Calculated properties

* In2AlP3 (space group P3m1), (11-20) facet, film 8.1 angstroms in thickness: r²SCAN ionization potential 5.67 eV
* orthorhombic GeS (space group Pnma), sheet, 3 layers: DFT-LDA ionization potential 5.12 eV [experiment: GeS (orthorhombic layered, Pnma): ionisation energy 5.74 eV (XPS)]